DFT results

| Compound | Symmetry | Case | Method | Remark | Result | measured |
|---|---|---|---|---|---|---|
| 3R-InAgO2 | - | under uniaxial strain of +2.4% in the [1-100] direction, other dimensions fixed | DFT-PBEsol | - | calculated smallest valence-to-conduction band gap at the same k-point 0.937 eV | unstrained InAgO2 (3-layer polytype, R-3m): smallest direct gap = 3.0 eV (powder, diffuse reflectance) |
| CuLaSe2 | No. 51 | - | MS0 | - | calculated smallest valence-to-conduction band gap at the same k-point 0.671 eV | - |
| ZnCdMg2S4 | No. 160 | - | TASK | - | calculated smallest valence-to-conduction band gap at the same k-point 2.574 eV | - |
| La2S2BrI | No. 25 | - | DSH+SOC | - | calculated smallest valence-to-conduction band gap at the same k-point 4.813 eV | - |
| Sn2BeMgP2As2 | No. 1 | - | hybrid DFT (HSE06) | - | calculated smallest valence-to-conduction band gap at the same k-point 1.570 eV | - |
| α-V2Zn2O7 | - | +1.5% [010]/[100] shear strain | hybrid DFT (HSE06) | - | calculated smallest valence-to-conduction band gap at the same k-point 4.143 eV | - |
| ScHOSe | No. 11 | with the lattice vectors of YHOSe | hybrid DFT (HSE06) | - | calculated smallest valence-to-conduction band gap at the same k-point 2.949 eV | - |
| LuCoH6 | R-3m | - | DFT-PBEsol | - | calculated smallest valence-to-conduction band gap at the same k-point 1.795 eV | - |
| K2PtSe2 | Immm | +0.75% shear strain between [100] and [010] | DD-PBE0 | - | calculated smallest valence-to-conduction band gap at the same k-point 2.826 eV | - |
| CuSiSbS | R3m | - | DFT (r2SCAN) | - | calculated smallest valence-to-conduction band gap at the same k-point 1.168 eV | - |
| ZrPtS3Te | P3m1 | - | HSEsol+SOC | - | calculated smallest valence-to-conduction band gap at the same k-point 1.042 eV | - |
| AlIn3As3Sb | No. 25 | under an applied pressure of 1 GPa | mBJ | - | calculated smallest valence-to-conduction band gap at the same k-point 0.646 eV | - |
| F | Fmmm | at 2 GPa | rev-vdW-DF2 | - | calculated smallest valence-to-conduction band gap at the same k-point 1.992 eV | - |
| RbHS | P21/m | +1.5% biaxial strain in the (010) plane, other dimensions held | PBEsol+SOC | - | calculated smallest valence-to-conduction band gap at the same k-point 2.921 eV | - |
| TaLaBa2O6 | No. 148 | under uniaxial strain of +2.4% in the [1-100] direction, other dimensions fixed | hybrid DFT (HSE06) | - | calculated smallest valence-to-conduction band gap at the same k-point 5.158 eV; σ_uniaxial (tensile > 0) 4.666 GPa | - |
| Mg2Si | No. 225 | +1% equibiaxial strain in (111) | DFT-PBEsol | doubtful: the gap is so narrow that the bands may be crossed or inverted | calculated smallest valence-to-conduction band gap at the same k-point 1.725 eV | unstrained Mg2Si (fluorite, Fm-3m): smallest direct gap = 2.1 eV (Γ15 to Γ1 transition, from optical spectra) |
| BaO | No. 216 | - | vdW-DF3-opt1 | - | calculated smallest valence-to-conduction band gap at the same k-point 3.423 eV | BaO (NaCl type, Fm-3m): smallest direct gap = 3.98 eV (single crystal, 2 K, direct gap at X point) |
| Ga4C3 | No. 166 | +0.8% equibiaxial strain in (0001) | hybrid DFT (HSE06) | - | calculated smallest valence-to-conduction band gap at the same k-point 2.047 eV; energy relative to the unstrained structure 2.041 meV atom⁻¹; average in-plane stress (tensile positive) 3.265 GPa | - |
| rocksalt SrO | No. 225 | - | HSE06@PBE | - | calculated smallest valence-to-conduction band gap at the same k-point 5.092 eV | smallest direct gap = 5.79 eV (NaCl structure, 2 K, at X) |
| NbAlO4 | No. 65 | with the lattice vectors of TiNbO4 | hybrid DFT (HSE06) | - | calculated smallest valence-to-conduction band gap at the same k-point 2.955 eV | - |
| In2Sc2BN5 | No. 160 | - | DFT (r2SCAN) | - | calculated smallest valence-to-conduction band gap at the same k-point 1.959 eV | - |
| Zn2HgCd3Te6 | No. 156 | under an applied pressure of 1.5 GPa | vdW-DF-C09 | - | calculated smallest valence-to-conduction band gap at the same k-point 0.428 eV | - |
| Zn2Hg2CaSe5 | No. 119 | - | hybrid DFT (HSE06) | - | calculated smallest valence-to-conduction band gap at the same k-point 1.448 eV | - |
| Be2Zn2Se3S | Cm | - | WC | - | calculated smallest valence-to-conduction band gap at the same k-point 2.328 eV | - |